DFT results

Fe2Co4CdSi [R-3m] | PET-OMat-S (machine-learned potential) | volume per atom 12.1 Å³/atom
ScTaO4 [P-4m2] | PET-MAD-S 1.6+D3(BJ) (machine-learned potential) | volume per atom 10.4 Å³/atom
cubic GeTe | RPBE | volume per atom 28.0 Å³/atom; vs experiment: volume = 26.81 Å³/atom (diffraction)
GeS [F-43m] | r2SCAN+rVV10 | volume per atom 27.3 Å³/atom; vs experiment: GeS (Pnma): volume = 20.48 Å³/atom (diffraction)
InGaZnO4 [R3m], -1% biaxial strain in the (0001) plane | PBEsol | volume per atom 11.6 Å³/atom
SnGe [P2] | GFN1-xTB (tight binding) | volume per atom 20.1 Å³/atom
Pt5Rh3 [I4/mmm] | r2SCAN | volume per atom 14.7 Å³/atom
Ti2O3 [R-3m], at 6 GPa | GFN1-xTB (tight binding) | volume per atom 15.7 Å³/atom; vs experiment: Ti2O3 (R-3c) at ambient pressure: volume = 10.53 Å³/atom (diffraction)
WMoTe4 [P-3m1], -1.6% biaxial strain in the (0001) plane | rev-vdW-DF2 | volume per atom 24.8 Å³/atom
tetragonal perovskite SrRuO3 [I4/mcm], at 5 GPa | PET-OMat-S (machine-learned potential) | volume per atom 12.1 Å³/atom; vs experiment: SrRuO3 (Pnma) at ambient pressure: volume = 12.08 Å³/atom (diffraction)
Hf6BiSb [P-6m2] | PBE | volume per atom 22.2 Å³/atom
cinnabar-type HgSe [P3121] | SCAN | volume per atom 28.0 Å³/atom; vs experiment: HgSe (F-43m): volume = 28.15 Å³/atom (diffraction)